compound & symmetry & case & functional & remark & result & experiment \\
\hline
Mg$_3$HgZnS$_5$ & No. 160 & - & DFT (LDA) & - & calculated minimum direct energy gap 1.214 eV & - \\
Zn3Si2GeP6 & C2 & - & DFT-HSE06 & - & calculated minimum direct energy gap 1.459 eV; directionally averaged hole effective mass (harmonic mean) 0.276 m0 & - \\
CSe2 & P42/mnm & at 4.5 GPa & B3LYP & - & calculated minimum direct energy gap 2.763 eV & - \\
FrAg$_3$S$_2$ & No. 164 & - & WC & - & calculated minimum direct energy gap 2.171 eV & - \\
chalcopyrite ZnGeAs2 & I-42d & +3% biaxial strain in the (100) plane, other dimensions held & DFT-HSE06 & - & calculated minimum direct energy gap 0.580 eV; strain energy 18.25 meV atom⁻¹; ⟨σ$_∥$⟩ (tension positive) 4.119 GPa & unstrained ZnGeAs2 (chalcopyrite, I-42d): band gap = 1.15 eV (300 K) \\
SrCd2As2 & P-3m1 & +1.6% uniaxial strain along [0001], other dimensions held & DFT-PBEsol & doubtful: the gap is so narrow that the bands may be crossed or inverted & calculated minimum direct energy gap 0.125 eV & - \\
Na$_2$ZrSeO$_6$ & No. 148 & +2% (0001) biaxial strain, out-of-plane dimension fixed & DFT-HSE06 & - & calculated minimum direct energy gap 3.503 eV; ⟨σ$_∥$⟩ (tension positive) 7.013 GPa & - \\
CaGa4O7 & C2/c & +2.4% uniaxial strain along [100], other dimensions held & DFT-PBEsol & - & calculated minimum direct energy gap 2.570 eV & - \\
Ba2La2O5 & P4/mmm & on the lattice of Ba2Y2O5 & DFT-PBEsol & - & calculated minimum direct energy gap 1.715 eV & - \\
caesium calcium iodide & No. 63 & same cell size and shape as CsPbI$_3$ & GW (G0W0@r²SCAN) & - & calculated minimum direct energy gap 6.116 eV & - \\
boron monophosphide & No. 194 & -0.75% biaxial strain parallel to (0001) & HLE17 & - & calculated minimum direct energy gap 1.269 eV & BP (F-43m): smallest direct gap = 4.25 eV (film, photo- and electroreflectance) \\
La$_2$Y$_3$ScO$_9$ & No. 156 & - & DFT-HSE06 & - & calculated minimum direct energy gap 5.067 eV & - \\
calcium dicarbide & No. 139 & - & PBE0 & - & calculated minimum direct energy gap 4.338 eV & - \\
nitronium nitrate (nitric anhydride) & - & at a pressure of 0.5 GPa & GW (G0W0@HSE06) & - & calculated minimum direct energy gap 6.227 eV & - \\
C9H6CrO3 & P21/m & at 3 GPa & DD-RSH-CAM & - & calculated minimum direct energy gap 5.814 eV & - \\
tantalum(V) oxide & No. 12 & under +3% shear between [001] and [010] & DFT-HSE06 & - & calculated minimum direct energy gap 4.861 eV; optical transition energy (median) 9.634 eV; strain energy 1.196 meV atom⁻¹; σ$_{shear}$ 0.704 GPa & unstrained Ta2O5 (Amm2): band gap = 4.0 eV (powder, diffuse reflectance) \\